Within HSE06 hybrid DFT, Cu₂CdI₄ (I-42m, no. 121) is found to have a computed least direct gap of 2.65 eV and a computed band gap with spin-orbit coupling of 2.39 eV.
monoclinic barium carbonate was studied in DFT (PBE), where its volume equals 16.2 Å³ per atom. When BaCO3 (Pnma) is measured, the volume is 15.19 Å³/atom (diffraction).
Within r2SCAN with spin-orbit coupling in second variation, K₄VBr₆ (Im-3m, no. 229) is found to have an orbital moment of the most magnetic atom in r2SCAN of -0.007 μB.
Within r2SCAN meta-GGA, Cs₃BiF₆ (Pm-3n, no. 223) is found to have a density of 4.00 g/cm³ and a cohesive energy of 3.73 eV/atom.
MnRuOs₃ (Cmcm, no. 63) was studied in r2SCAN meta-GGA, where its density equals 17.58 g/cm³, its energy above competing phases equals 24 meV/atom, its cohesive energy equals 6.80 eV/atom and its states at Fermi level equals 0.67 per eV per atom.
Within DFT (PBE), beta-Mg3As2 (P-3m1) is found to have a magnetic moment of 0.00 μB per atom.
Within r2SCAN+U+rVV10, AlCrF₅ (Immm, no. 71) is found to have a volume of 11.8 Å³ per atom.
rubidium auride (Pm-3m, no. 221) was studied in r2SCAN+rVV10, where its density equals 7.17 g/cm³, its energy above competing phases equals 20 meV/atom and its cohesive energy equals 2.56 eV/atom. As measured, it has a density of 6.78 g/cm³ (CsCl type).